Computed values

Calculations on intermetallic BaAu<sub>2</sub> (P6/mmm, No. 191) (lattice parameters set to BaCu<sub>2</sub> values) with HSE06 hybrid DFT (remark: without LO-TO splitting) yield a highest zone-center phonon of 178 cm⁻¹. With optB88-vdW, we obtain for scandium silicide (Sc<sub>2</sub>Si) (Cmcm, No. 63) a formation energy of -0.6 eV per atom. Calculations on Ga2NP (R3m) (-3% biaxial strain in the (0001) plane) with SevenNet-0 (machine-learned potential) yield an energy relative to the unstrained cell of 11.64 meV/atom and a mean in-plane stress, positive in tension of -3.797 GPa. With r²SCAN+SOC, we obtain for intermetallic Mo<sub>5</sub>Ru<sub>3</sub> (P4/mmm, No. 123) a calculated band gap of 0.0 eV. Calculations on Mo2NbRu2Cu (P4mm) with DFT (PBEsol) yield a density of 10.56 g/cm³, a mean distance to the nearest neighbour of 2.695 Å, a lattice constant a of 2.750 Å, a lattice constant c of 11.45 Å and a mean distance from the Mo site to its first shell of neighbours of 2.808 Å. With DFT (PBEsol), we obtain for tungsten phosphide (W<sub>2</sub>P<sub>3</sub>) (P-6m2, No. 187) a bulk modulus of 193 GPa. With r2SCAN meta-GGA, we obtain for AlInSi2O7 (C2) an electron effective mass of 0.45 electron masses. Calculations on TiPt2 (I4/mmm) with PET-OMat-S (machine-learned potential) (remark: doubtful: the cell is unstable against strain in DFT) yield a bulk modulus of 202 GPa. Calculations on SnBi4Se7 (P-3m1) with rVV10 (remark: without LO-TO splitting) yield a highest zone-center phonon of 168 cm⁻¹. With DFT (PBEsol), we obtain for IrPSe (Pmn2<sub>1</sub>, No. 31) (remark: without LO-TO splitting) a highest zone-center phonon of 463 cm⁻¹. Calculations on In3Ga5Se5S3 (P3m1) (+1.5% biaxial strain in the (0001) plane) with HSE06+D3(BJ) yield a volume of 25 Å³ per atom. With PBEsol+D3(BJ), we obtain for CSe<sub>2</sub> (Cmce, No. 64) (under 1.5 GPa) (remark: doubtful: it relaxed to a cell whose proportions differ from the given one's by over 8%; without LO-TO splitting) a highest zone-center phonon of 1231 cm⁻¹. With HSE06 hybrid DFT, we obtain for SrAlInSnO<sub>6</sub> (R3, No. 146) (+2% biaxial strain parallel to (11-20), zero out-of-plane strain) a calculated smallest direct gap of 4.368 eV. With DD-RSH-CAM, we obtain for palladium aluminum fluoride (PdAl<sub>2</sub>F<sub>6</sub>) (Fm-3m, No. 225) (lattice parameters set to PdTl<sub>2</sub>F<sub>6</sub> values) a calculated band gap of 3.3 eV. With DFT (PBEsol), we obtain for TiNbGe<sub>2</sub>Si<sub>2</sub> (F222, No. 22) a lowest optical phonon at the zone centre (negative if imaginary) of 126.8 cm⁻¹, an electron-phonon coupling constant λ of 0.207 and an electrons' mean free path at 300 K of 17.17 nm. With r²SCAN+D3(BJ)-ATM, we obtain for Zr4AlB7 (P-6m2) a formation energy of -0.9 eV per atom. With r2SCAN meta-GGA, we obtain for manganese cobalt silicide (Mn<sub>3</sub>Co<sub>4</sub>Si) (I4/mmm, No. 139) a formation energy of -0.3 eV per atom. With BLYP, we obtain for intermetallic Mg<sub>6</sub>PtAg (I4/mmm, No. 139) a density of states within about 0.2 eV of the Fermi level of 0.308 states/eV per atom. Calculations on TiTaCu2 (Fm-3m) with DFT (PBEsol) yield an elastic constant C44 of 60.59 GPa and a Poisson's ratio (Hill average) of 0.424. With DFT (PBEsol), we obtain for intermetallic Sr<sub>4</sub>ZnIn (P4/mmm, No. 123) (+2.4% uniaxial deformation along [001], cell otherwise fixed) a lowest optical phonon at the zone centre (negative if imaginary) of 32.71 cm⁻¹. With r2SCAN meta-GGA, we obtain for Ga<sub>2</sub>At<sub>3</sub> (I4<sub>1</sub>/amd, No. 141) (under biaxial strain of -0.75% in the (110) plane) (remark: doubtful) a density of states within about 0.2 eV of the Fermi level of 0.141 states/eV per atom. Calculations on chromium phosphide (CrP<sub>2</sub>) (P6<sub>3</sub>/mmc, No. 194) with optB88-vdW+U (remark: doubtful: the gap is so narrow that the bands may be inverted) yield a hole mass (harmonic mean over directions) of 0.716 m_e. With PET-OMAD-S (machine-learned potential), we obtain for magnesium copper aluminum selenide (Mg<sub>2</sub>CuAlSe<sub>4</sub>) (I-42m, No. 121) (under biaxial strain of +1.5% in the (100) plane) a lowest optical phonon at the zone centre (negative if imaginary) of 64.47 cm⁻¹. With DFT (PBEsol), we obtain for BaCaAg2AsP (C2/m) (remark: without LO-TO splitting) a highest zone-center phonon of 274 cm⁻¹. Calculations on rubidium gold copper sulfide (Rb<sub>2</sub>AuCuS<sub>2</sub>) (C2/m, No. 12) with r2SCAN meta-GGA yield a lowest optical phonon at the zone centre (negative if imaginary) of 39.27 cm⁻¹. With r2SCAN meta-GGA, we obtain for ZnHg<sub>5</sub>Se<sub>2</sub>Te<sub>4</sub> (Cm, No. 8) (under 2 GPa) a lattice constant a of 14.77 Å, a lattice constant b of 4.428 Å, a lattice constant c of 12.54 Å, a density of 7.778 g/cm³, a mean distance to the nearest neighbour of 2.655 Å and a mean distance from the Zn site to its 4 nearest neighbours of 2.581 Å. With DFT (PBEsol), we obtain for AlSnO3 (P-31m) a bulk modulus of 109 GPa. Calculations on Si<sub>5</sub>C<sub>3</sub>Ge<sub>2</sub> (I-4m2, No. 119) with MGGAC yield a density of states within about 0.2 eV of the Fermi level of 0.155 states/eV per atom. Calculations on intermetallic Rh<sub>3</sub>In (Pm-3m, No. 221) (lattice parameters set to Pt<sub>3</sub>In values) with r2SCAN meta-GGA (remark: without LO-TO splitting) yield a highest zone-center phonon of 180 cm⁻¹. Calculations on aluminum tantalum oxide (AlTaO<sub>4</sub>) (Cmmm, No. 65) with PET-OMat-S (machine-learned potential) yield a volume of 11 Å³ per atom. In experiments on AlTaO4 (C2/m), the volume is 11.73 Å³/atom (diffraction). With DFT (PBEsol), we obtain for ordered Si<sub>0.5</sub>Ge<sub>0.5</sub> (P-3m1, No. 164) (under biaxial strain of -1.5% in the (0001) plane) a volume of 21 Å³ per atom. With r²SCAN+D3(BJ), we obtain for potassium yttrium niobium oxide (K<sub>3</sub>YNb<sub>2</sub>O<sub>8</sub>) (P-3m1, No. 164) a mean electronic relative permittivity of 3.091, a long-wavelength refractive index (mean over directions) of 1.758 and a birefringence (extraordinary less ordinary index) of 0.039.